First-principles data

Na3AlH6 (space group P21/c) by AFQMC on cohesion (with the RPA's size correction) => AFQMC atomization energy per atom 2.37 eV atom⁻¹, proportion of the cohesion energy arising from correlation effects 28 %
BiMgBa2Sb (space group Pmc21, #26) by HSE06 => volume 43.6 Å^3/atom
MnBa2TeO6 (space group Fm-3m, #225) by HSE06 => theoretical band gap Eg 2.56 eV
Lu2LiRbO4 (space group R3m, #160) by r2SCAN => ΔHf -3.02 eV atom⁻¹
CuLiNa2Te2 (space group R3m, #160) by r2SCAN => volume 25.5 Å^3/atom
Ti2N (space group R-3m, #166) by r2SCAN => mass density 4.87 g cm⁻³, energy above the lowest-energy combination of other phases 84 meV/atom, E_coh per atom 6.09 eV atom⁻¹, DOS at the Fermi level 0.80 per eV per atom; vs expt.: Ti2N (P42/mnm): density 4.91 g/cm³ (X-ray density)
RaP2F12 (space group P-1, #2) by r2SCAN => ε_elec from r2SCAN 1.99
Tc2Os2Sr3O12 (space group Pm, #6) by the learned potential PET-MAD, at its own relaxed structure and not DFT's => MLIP-relaxed volume 12.41 Å^3/atom, ML-potential energy of formation for structures optimised with the same potential -1.977 eV atom⁻¹, energy relative to competing phases from a machine-learning potential at its own optimized geometries 51 meV/atom
Zr5Ba4O8N4 (space group I4/mmm, #139) by HSE06 => theoretical band gap Eg 2.24 eV
TiFeF7 (space group I4122, #98) by r²SCAN+U => theoretical band gap Eg 4.12 eV
MgNa2Si5O12 (space group C2, #5) by r2SCAN => mass density 3.32 g cm⁻³, energy above the lowest-energy combination of other phases 31 meV/atom, E_coh per atom 5.93 eV atom⁻¹
CuFeF6 (space group R-3) by r²SCAN+U => highest magnetic moment on any atom 4.01 Bohr magnetons, magnetization 0.37 T, min(E_non-FM) − EFM -196 meV per magnetic atom
AlPtLi2 (space group F-43m, #216) by the RPA on formation and cohesion (on PBEsol's orbitals) => formation energy in the random phase approximation -0.68 eV atom⁻¹
Bi2MnO3F3 (space group P21) by r²SCAN+rVV10 => ΔHf -2.15 eV atom⁻¹
LuAlB2O6 (space group C2, #5) by GW (G₀W₀@r²SCAN) => theoretical band gap Eg 7.81 eV
SnCaCs2Br6 (space group Fm-3m, #225) by an optimally tuned hybrid (PBE-based, with a spin-orbit correction) => theoretical lowest direct band gap minus fundamental band gap from the optimally tuned hybrid 0.00 eV
AuLiSe2 (space group C2/m, #12) by r2SCAN => volume 22.3 Å^3/atom
A-type Eu2O3 (space group P-3m1) by r2SCAN => compression modulus 132 GPa; vs expt.: Eu2O3 (Ia-3): bulk modulus 140 GPa (powder, equation of state)
Bi2AgKO4 (space group C2/m, #12) by HSE06 => theoretical band gap Eg 2.96 eV
Ni2Zr7Te2 (space group Imm2, #44) by r2SCAN => theoretical band gap Eg 0.00 eV
BaLiTeF (space group P4/nmm, #129) by r²SCANh => ΔHf -2.63 eV atom⁻¹
LiLa2NiO6 (space group R-3) by r²SCAN+U => highest magnetic moment on any atom 0.18 Bohr magnetons, magnetization 0.10 T, unsigned degree of spin polarisation at EF 99 %, min(E_non-FM) − EFM 51 meV per magnetic atom
AcLiCs2Br6 (space group Fm-3m, #225) by r²SCAN+rVV10 => net magnetization 0.00 Bohr magnetons per atom
Hg3Te2I2 (space group I213, #199) by r2SCAN => volume 37.2 Å^3/atom; vs expt.: Hg3Te2I2 (C2/c): volume 34.77 Å³/atom (diffraction)